Computed values

Q: What does DFT-LDA give for tetragonal AlGe₂Sb [No. 122] (remark: without LO-TO splitting)?
A: The top optical phonon is 371 cm-1.

Task: estimate the r²SCAN+D3(BJ) result for Hf3ZrO8 [P1] (remark: doubtful: it includes the strain energy of another functional's geometry).
Answer: energy of mixing from HfO2 and ZrO2 in the P21/c structure 0.457 meV/atom

Task: estimate the WC result for orthorhombic Hf₂N₂Se [No. 71].
Answer: calculated band gap 1.84 eV

Task: estimate the rVV10 result for Au2P2Se3S [Cm].
Answer: energy of formation -0.02 eV/atom

Task: estimate the DFT (r2SCAN) result for orthorhombic ZrRuRhZn [No. 47].
Answer: lattice constant a 3.348 Å, lattice constant b 4.251 Å, lattice constant c 4.270 Å, density 9.853 g/cm³ and mean distance to the nearest neighbour 2.705 Å

Q: What does DFT (r2SCAN) give for hexagonal Mn₃Si [No. 194] (on the lattice of Mn3Ge) (remark: doubtful)?
A: The lowest optical phonon at the zone centre (negative if imaginary) is 101.1 cm⁻¹.

Q: What does DFT-LDA give for B2 NiAl [Pm-3m] (+1% uniaxial strain along [110])?
A: The density of states within about 0.2 eV of the Fermi level is 0.398 states/eV per atom, the mean Fermi velocity is 7.242 10⁵ m/s, the energy relative to the unstrained cell is 0.992 meV/atom and the uniaxial stress, positive in tension is 2.687 GPa.

Q: What does hybrid DFT (HSE06) give for tetragonal Ni₂AlGe [No. 123]?
A: The calculated band gap is 0.00 eV.

Task: estimate the hybrid DFT (HSE06) result for Ba2HFCl2 [P-4m2] (remark: doubtful).
Answer: hole mass (harmonic mean over directions) 3.725 m_e

Q: What does DFT (PBEsol) give for HfCoP [P-6m2]?
A: The energy of formation is -1.09 eV/atom.

Q: What does WC give for B20 NiSi?
A: The density of states within about 0.2 eV of the Fermi level is 0.341 states/eV per atom.

Task: estimate the DFT (r2SCAN) result for tetragonal Rb₂HfBrI₅ [No. 107].
Answer: volume 42.7 Å³/atom

Q: What does DFT-LDA give for rhombohedral InSb₃Se₄Te₂ [No. 160] (remark: doubtful: it includes the strain energy of another functional's geometry)?
A: The energy of formation is -0.22 eV/atom.

Task: estimate the LAK result for tetragonal AlW₃ [No. 123].
Answer: volume 16.0 Å³/atom

Q: What does CHGNet 0.3.0 (machine-learned potential) give for monoclinic TiS₂ [No. 14] (remark: without LO-TO splitting)?
A: The top optical phonon is 360 cm-1.

Q: What does MACE-MPA-0+D3(BJ) (machine-learned potential) give for orthorhombic ordered ScOCl₀.₅Br₀.₅ [No. 25]?
A: The volume is 19.3 Å³/atom.

Task: estimate the evGW0@r²SCAN result for monoclinic Na₂Ga₂O₂SSe [No. 6] (-1% biaxial strain in the (001) plane).
Answer: calculated band gap 4.52 eV

Task: estimate the TM result for tetragonal BaAlGa₂Si [No. 107].
Answer: volume 21.4 Å³/atom

Q: What does AM05 give for monoclinic ordered Sr₀.₅Ca₁.₅MgSe₃ [No. 5] (remark: doubtful: the cell and its end members may not have kept one structure)?
A: The energy of mixing from Ca2MgSe3 and Sr2MgSe3 in the Immm structure is 4.946 meV/atom.

Task: estimate the DFT (r2SCAN) result for tetragonal ordered In₂As₀.₅P₀.₅Bi [No. 82] (+0.75% biaxial strain in the (001) plane).
Answer: lowest optical phonon at the zone centre (negative if imaginary) 35.49 cm⁻¹

Task: estimate the PBEsol+DMFT result for trigonal NiCuSb₂ [No. 164].
Answer: largest lasting moment of a d shell in the paramagnet 0.028 μB, largest instantaneous moment of a d shell 0.957 μB and mass enhancement of the quasiparticles 1.087

Experimentally, MgTe (P63mc) at ambient pressure has a volume of 32.42 Å³/atom (diffraction).
Task: estimate the DFT (r2SCAN) result for wurtzite MgTe [P63mc] (at 4 GPa).
Answer: volume 30.9 Å³/atom

Task: estimate the DFT-LDA result for TiNb3S8 [C2/m].
Answer: volume 17.6 Å³/atom

Task: estimate the optB88-vdW result for orthorhombic HfTa₂CN₂ [No. 71].
Answer: energy of formation -1.22 eV/atom